First-principles data

wurtzite GaP, (11-20) surface, 7.6 Å slab | LDA | computed Eg^dir: 1.769 eV; vs experiment: GaP (P63mc): band gap 2.19 eV (nanostructure, film, 10 K, photoluminescence excitation)
ilmenite-type ZnGeO3, (11-20) surface, 7.5 Å slab | HSE06@PBE | computed Eg^dir: 3.700 eV
SnGe2SeTe2 (space group P3m1), (11-20) surface, 6.3 Å film | HSE06@PBE | computed Eg^dir: 0.952 eV
Hf1 S3 Sn1 (space group Pnma) | PBEsol | computed Eg^dir: 0.816 eV
S5 Se3 Sn4 (space group Pm) | HSE06 | computed Eg^dir: 1.766 eV; vs experiment: SnS1.25Se0.75 (alloy, P-3m1): optical gap 1.71 eV (300 K, piezoreflectance)
Al1 As5 Ga1 In3 (space group Cm), (010) surface, 8.4 Å slab | PBE0@PBE | computed Eg^dir: 2.251 eV
Al1 Ga1 N3 Sc1 (space group P3m1), (11-20) surface, 9.7 Å slab | PBEsol | computed Eg^dir: 1.956 eV
Al1 Ga1 N2 (space group P3m1), (11-20) surface, 9.4 Å slab | RPBE | computed Eg^dir: 2.448 eV
Bi3 Sb1 Te6 (space group Cm), isolated sheet, layer count 1 | HSE06 | computed Eg^dir: 1.545 eV
C1 Ge1 Sn2 (space group R3m), (11-20) surface, 7.9 Å slab | PBEsol | computed Eg^dir: 0.307 eV
halite (NaCl) | LDA | computed Eg^dir: 4.783 eV; vs experiment: band gap 8.72 eV (from Wannier series limit, n=1 and 2 lines, optical exciton series)
Ag1 Li1 S1 (space group Cmcm), (100) surface, 4.5 Å slab | HSE06@PBE | computed Eg^dir: 3.538 eV
Mg1 Se1 Sr1 Te1 (space group R3m), (11-20) surface, 8.7 Å slab | vdW-DF-cx | computed Eg^dir: 1.756 eV
Cd1 Hg1 Mg1 Te3 (space group Imm2), (010) surface, 4.6 Å slab | HSE06@PBE | computed Eg^dir: 2.380 eV
Be1 Cl2 (space group P-3m1), isolated sheet, 2 monolayers | optB88-vdW | computed Eg^dir: 6.320 eV
diamond cubic Si (space group Fd-3m) | HSE06 | computed Eg^dir: 3.339 eV; vs experiment: smallest direct gap 3.4 eV (300 K)
Ge1 Sn1 (space group P63mc), (10-10) surface, hydrogen-terminated film, 7.5 Å thick | PBEsol | computed Eg^dir: 0.810 eV
Sr4As2O (space group I4/mmm) | r2SCAN | computed Eg^dir: 1.645 eV
Cl6 Cs2 Ge1 (space group Fm-3m) | HSE06@PBE | computed Eg^dir: 3.320 eV
monoclinic CaC2-II | PBE | computed Eg^dir: 2.650 eV
In2Ga3As5 (space group Cm), (010) surface, 4.1 Å film | HSE06 | computed Eg^dir: 2.404 eV; vs experiment: Ga0.6In0.4As (alloy, F-43m): band gap 0.9 eV (polycrystal, direct, n-type, extrapolated to 0 K, optical absorption)
SnSiO4 (space group P-421m), (100) surface, 9.1 Å film | HSE06@PBE | computed Eg^dir: 3.585 eV
Cd1 Se3 Zn2 (space group Imm2), (010) surface, 6.2 Å slab | PBE0@PBE | computed Eg^dir: 3.240 eV
α-quartz SiO2 (space group P3221), (0001) surface, 10.9 Å slab | HSE06@PBE | computed Eg^dir: 5.835 eV; vs experiment: bulk SiO2 (P42/mnm): optical gap 8.75 eV (single crystal, 290 K, optical absorption threshold)